crystal & symmetry & case & functional & remark & theoretical band gap E_g [eV] & experiment \\
\hline
AgHfZn4 & P6/mmm & - & hybrid DFT (HSE06) & - & 0.00 & - \\
Al6P5Sb & P3m1 & - & hybrid DFT (HSE06) & - & 0.78 & - \\
Mo3AlGa2Sb3 & Fmm2 & (100) plane strained biaxially by -1.6% & HISS & - & 0.00 & - \\
Na2PH & I4mm & - & mTASK & - & 3.45 & - \\
HfPt2Ga & P63/mmc & (11-20) plane strained biaxially by +0.75% & DFT (LDA) & - & 0.00 & - \\
Sc2MnAuC & P4/mmm & at 6 GPa & hybrid DFT (HSE06) & not the ground state & 0.00 & - \\
Al6TeSe5 & C2/m & - & HISS & - & 0.00 & - \\
ordered Al0.5In0.5Te0.5S2.5 & P1 & - & TM & - & 1.67 & - \\
CdCN2 & C2/m & - & hybrid DFT (HSE06) & - & 3.44 & - \\
BeZnSnPbP4 & I-4 & keeping the BeZnSnPbAs4 lattice & DFT (r2SCAN) & - & 0.34 & - \\
HgGaCl4 & P-1 & - & RS-DDH & - & 4.81 & - \\
Cu2InAlOSe3 & P1 & - & HLE17 & - & 0.58 & - \\
SnBiO2Cl & I4mm & on the lattice of SnBiO2Br & hybrid DFT (HSE06) & - & 2.62 & - \\
Hf2ZrGa3Al6 & Fmmm & under 2 GPa pressure & DFT (r2SCAN) & - & 0.00 & - \\
Mg3Sc4Ti & P4/mmm & - & DFT-PBEsol & - & 0.00 & - \\
HgZnSi2P4 & I-4 & - & HLE16 & - & 2.19 & - \\
MgCuZn3O5 & Imm2 & - & hybrid DFT (HSE06) & doubtful & 1.42 & - \\
BaMgTe2 & R3m & - & hybrid DFT (HSE06) & - & 2.12 & - \\
MgTlBiCl6 & P312 & (11-20) plane strained biaxially by +2.4% & RS-DDH & - & 5.59 & - \\
MnP & Cmcm & - & r2SCAN+rVV10 & - & 0.00 & MnP (Pnma): band gap 0 eV (a metal, no gap) \\
super-Cmcm InSb & - & uniaxial [100] strain of +2.4% & hybrid DFT (HSE06) & - & 0.00 & unstrained InSb (cubic, F-43m): band gap 0.18 eV (300 K) \\
ZrAuGa & F-43m & - & DD-PBE0 & - & 0.79 & - \\
Si3Ge2Sn & I-4m2 & uniaxial [001] strain of +1.2% & DFT (r2SCAN) & - & 0.43 & - \\
SrHgSn & P63mc & +2% uniaxial deformation along [0001], cell otherwise fixed & rev-vdW-DF2 & - & 0.00 & - \\
Na2B2ZrO6 & R-3m & - & B3PW91 & - & 5.45 & - \\
MoPdZn2 & P4/mmm & on the lattice of NbPdZn2 & OFR2 & doubtful: it relaxed to a cell whose proportions differ from the given one's by over 8% & 0.00 & - \\
Cu2SiSe3 & Cc & - & hybrid DFT (HSE06) & - & 1.49 & - \\
L21 NbCo2Sn & - & - & hybrid DFT (HSE06) & - & 0.00 & - \\
CMo2 & P-3m1 & (10-10) plane strained biaxially by +0.75% & hybrid DFT (HSE06) & - & 0.00 & unstrained CMo2 (phase not stated): band gap 0 eV (a metal, no gap) \\
hexagonal Co3N & - & - & rMS-RPBEl & - & 0.00 & - \\
YGe3 & Pm-3m & - & hybrid DFT (HSE06) & - & 0.00 & - \\
NiAgC4N4 & Cmcm & - & PBEsol+SOC & doubtful: the gap is so narrow that the bands may be crossed or inverted & 0.10 & - \\